Simulation summary

CaMgCoH5 in P4/nmm / evGW0 / computed energy gap 0.79 eV
NbWO4 in P2_1 / r²SCAN / total magnetic moment per atom 0.00 μ_B/atom
LiCrTcO4 in Cmc21 / r²SCAN+U / maximum local moment m_max 2.45 μ_B / energetic preference for ferromagnetism over the lowest-lying alternative ordering -108 meV per magnetic atom
BaTh2O2N2 in R-3m / r²SCAN+rVV10 / total magnetic moment per atom 0.00 μ_B/atom
YNiAl2 in Cmcm / r²SCAN / D_calc 4.72 g cm⁻³ / formation energy ΔEcp relative to the most competing phases -39 meV per atom / E_coh 4.67 eV/atom / density of states at the Fermi energy 0.38 per eV per atom
MnTiCl5 in C2/m / r²SCAN+U / D_calc 2.63 g cm⁻³ / formation energy ΔEcp relative to the most competing phases 7 meV per atom
CeMgF6 in R-3 / r²SCAN / D_calc 3.67 g cm⁻³ / formation energy ΔEcp relative to the most competing phases 36 meV per atom / E_coh 5.26 eV/atom
Sr2CoO3Cl in P4/nmm / PBEsol+DMFT at 600 K / relative spectral weight of the magnetic ions at the poorer edge of that gap 74 %
KO3 in I4/mcm / r²SCAN+rVV10 / total magnetic moment per atom 0.00 μ_B/atom
Na2BeSiO4 in I-4 / Slack's formula on r²SCAN's elastic constants / Slack-model lattice thermal conductivity κL at room temperature 11.6 W/m·K
Sc6NiSi3 in P63/m / r²SCAN / formation enthalpy -0.65 eV/atom
TiNF in P4/nmm / r²SCAN+rVV10 / volume per atom 11.4 Å³ per atom
Hf3Pt4 in R-3, compare: elements / PBEsol / GGA-PBEsol atomic volume 17.46 Å³ per atom / PBEsol formation energy -1.083 eV/atom
ordered KI0.75Cl0.25 in Pm-3m / PBE / formation enthalpy -1.59 eV/atom
HfNbCr4 in F-43m / r²SCAN / bulk elastic modulus 223 GPa
Nb4MoC5 in I4/m / r²SCAN / formation enthalpy -0.48 eV/atom
Na3LaSb2 in P-3m1 / r²SCAN+rVV10 / total magnetic moment per atom 0.00 μ_B/atom
TmFeO3 in Pnma / HSE06 (remark: 4f levels left out) / computed minimum direct band gap 3.67 eV
HoAu2 in I4/mmm / r²SCAN / volume per atom 20.5 Å³ per atom; vs expt.: volume 20.15 Å³/atom (diffraction)
LiCuFe4O8 in C2/m / r²SCAN / formation enthalpy -1.57 eV/atom
V3BrCl5 in P31m / HSE06 / computed energy gap 4.10 eV
(Se3S3)(Cl2)3 in P1 / r²SCAN+D4 / formation enthalpy -0.05 eV/atom
CaY2O4 in Fd-3m / HSE06 / computed minimum direct band gap 5.92 eV
CsMnCl4 in R-3 / PBE+U / maximum local moment m_max 3.85 μ_B / saturation magnetization 0.23 T / energetic preference for ferromagnetism over the lowest-lying alternative ordering 34 meV per magnetic atom